DFT results

At the GGA-PBEsol level, NiAs-type PtSb (space group P63/mmc) shows a formation energy of -0.41 eV per atom. As measured, it has a formation enthalpy of -105 kJ/mol (298.15 K, direct synthesis calorimetry).

According to r²SCAN, Ti2CdN (space group P63/mmc) (no spin) has a formation energy of -1.12 eV per atom.